Simulation summary

Calculations on Zr3O [R-3c] (+3% (11-20) biaxial strain) with SevenNet-0 (machine-learned potential) yield a volume of 19 Å³/atom. In the lab, unstrained Zr3O (R-3c) shows a volume of 17.83 Å³/atom (diffraction).
With r2SCAN meta-GGA, we obtain for CaTiP2O8 [C2/m] a volume of 12 Å³/atom.
With GGA-PBEsol, we obtain for YPO4 [I41/amd] a density of 4.979 g/cm³, a mean distance to the nearest neighbour of 2.088 Å, a lattice constant a of 5.080 Å, a lattice constant c of 9.506 Å and a mean distance from the P site to its 8 nearest neighbours of 2.053 Å. In experiments on it, the density is 4.31 g/cm³ and a = 6.885, c = 5.982 Å.
With HSE06 hybrid DFT, we obtain for ZnN6 [C2] (+1.6% (010) biaxial strain) a longest distance from N to its first shell of neighbours of 1.222 Å and a strain normal to the (010) plane of -1.273 %.
Calculations on Ni5GaP [P4/mmm] (+1% (100) biaxial strain) with PET-OMAD-S (machine-learned potential) yield an energy relative to the unstrained cell of 1.846 meV/atom and a mean in-plane stress, positive in tension of 2.594 GPa.
With GGA-PBEsol, we obtain for MgB2Se4 [I4/m] a bulk modulus of 35 GPa.
With GGA-PBEsol, we obtain for Mg4SnTe4Se [Cm] a calculated band gap of 1.3 eV.
With r2SCAN-L, we obtain for Mg2CuScS4 [Amm2] (remark: doubtful: it includes the strain energy of another functional's geometry) an energy relative to the I-42m order of 53.92 meV/atom.
Calculations on MgScAlHfO6 [R3] with GGA-PBEsol yield an elastic Debye temperature of 598.6 K.
Calculations on TaV3Co4Si4 [Pm] with WC yield a calculated band gap of 0.0 eV.
Calculations on Bi2O3 [P-42_1c] with PET-OMAD-S (machine-learned potential) yield a volume of 17 Å³/atom. Experiment gives it a volume of 16.88 Å³/atom (diffraction).
With r2SCAN meta-GGA, we obtain for TiW2NiSi4 [Pm] (+2.4% uniaxial strain along [010]) a lattice constant a of 4.773 Å, a lattice constant b of 4.111 Å, a lattice constant c of 5.687 Å, a density of 8.885 g/cm³, a mean distance to the nearest neighbour of 2.400 Å and a shortest distance from Ti to its first shell of neighbours of 2.533 Å.